According to r²SCAN, Ta₅Ru (space group P4/mmm, No. 123) has an average volume per atom of 17.2 A^3/atom. According to SCAN+rVV10, Al₃SiCN₃ (space group Pm, No. 6) has an average volume per atom of 10.3 A^3/atom. According to HSEsol, NiO (space group Cmcm, No. 63) has an average volume per atom of 8.9 A^3/atom. Experiment gives NiO (Fm-3m) a volume of 9.11 Å³/atom (diffraction). At the HSE03 level, Zr2AlC (space group R3m) shows an average volume per atom of 17.3 A^3/atom. According to vdW-DF2, K2NaCaF6 (space group Fm-3m) (at 6 GPa) has an average volume per atom of 15.5 A^3/atom. According to LDA, MoSbBi (space group I4/mmm) (at 4 GPa) has an average volume per atom of 23.1 A^3/atom. According to HSE, Ca2La4Sn2PN (space group I4/mmm) has an average volume per atom of 29.1 A^3/atom. At the GGA-PBEsol level, KScS2 (space group R-3m) shows an average volume per atom of 22.3 A^3/atom. When it is measured, the volume is 22.76 Å³/atom (292 K, diffraction).